Simulation summary

| crystal | symmetry | case | functional | remark | result | observed |
|---|---|---|---|---|---|---|
| hexagonal Ac2CoSi | P-6m2 | - | r²SCAN+rVV10 | the magnetic order is undecided | maximum magnetic moment on an individual atom 1.04 μ_B; magnetization 0.00 T; magnitude of the spin polarisation of the Fermi-level density of states 0.00 %; magnetic energy difference ΔE = E_other − EFM (lowest-energy other order) -3 meV per magnetic atom | - |
| monoclinic CsAg7Bi8F32(11-1) | Cm | - | r2SCAN | - | surface energy σ 0.32 J/m^2 | - |
| SrLa23V7O44(CO4) | Pm | - | HSE06 | - | D_calc 5.80 g cm⁻³; energy relative to the most stable decomposition products 80 meV per atom | - |
| LaAl3C3 | P63mc | - | HSE06 | - | calculated direct band gap 0.81 eV; calculated band gap including spin-orbit coupling 0.47 eV | - |
| C15 HfMo2(210) | - | - | r2SCAN | - | surface energy σ 2.99 J/m^2 | - |
| tetragonal LiCuZnSiS4(100) | I-4 | slab: large | the study of adsorption in HSE06 (starting from r²SCAN's structures) | - | HSE06 adsorption energy of CO -0.68 eV | - |
| MoO3 | P63/m | (21-30) surface | r²SCAN+U+rVV10 | - | surface energy σ 0.46 J/m^2 | - |
| monoclinic Sr2BiSbO6 | P21/c | - | HSE06 | - | calculated direct band gap 3.98 eV; calculated band gap including spin-orbit coupling 2.80 eV | - |
| rhombohedral Ni4Ga3Si | R3 | - | r2SCAN | - | heat of formation -0.43 eV atom⁻¹ | - |
| trigonal KBa2CrTa2O9 | P-3m1 | - | r2SCAN | - | bulk modulus K 178 GPa | - |
| trigonal WO3 | P-3c1 | - | r2SCAN | - | volume 14.3 Å³ per atom | WO3 (P21/c): volume 13.22 Å³/atom (diffraction) |
| orthorhombic Ti3TaO3N(010) | Pmm2 | - | r2SCAN | - | surface energy σ 2.04 J/m^2 | - |
| triclinic LiMg15Al2Te18 | P-1 | Na-for-Mg substitution | the study of a defect (r²SCAN, against HSE06's band edges) | - | impurity formation energy for a Fermi level at the center of the band gap 0.31 eV | - |
| ZnMoN2 | R3m | (01-18) surface | r2SCAN | may be polar | surface energy σ 2.08 J/m^2 | - |
| hexagonal IrBe3 | P63/mmc | - | r2SCAN | - | total magnetic moment per atom 0.00 μ_B/atom | - |
| orthorhombic TiNbFe2CoSi | Cmc21 | - | r2SCAN | - | heat of formation -0.41 eV atom⁻¹ | - |
| monoclinic CuMg2AlTe4(010) | Pc | - | r²SCAN+rVV10 | - | VBM depth below vacuum 5.28 eV | - |
| KPt4CdB2 | I-42m | - | r2SCAN | - | volume 19.9 Å³ per atom | - |
| hexagonal Ca27SnC27Se8 | P-6m2 | - | B3LYP | - | heat of formation -0.70 eV atom⁻¹ | - |
| trigonal Ba24HgZr5O36 | P-3 | - | r²SCAN0 | - | heat of formation -2.94 eV atom⁻¹ | - |
| rhombohedral SrPd7ClF15 | R3 | element: Pd | r²SCAN+U+V (U and V by linear response) | - | highest r2SCAN+U+V on-site magnetic moment 1.50 μ_B | - |
| monoclinic ZnInAlSnN4 | Pc | - | HSE06 | - | calculated direct band gap 2.08 eV; calculated band gap including spin-orbit coupling 2.08 eV | - |
| hexagonal Be3TeSe2 | P61 | - | r²SCAN+rVV10 | - | bulk modulus K 73 GPa | - |
| MgWN2 | P-6m2 | - | r2SCAN | - | D_calc 10.07 g cm⁻³; energy relative to the most stable decomposition products 21 meV per atom; cohesive energy per atom 5.87 eV atom⁻¹ | - |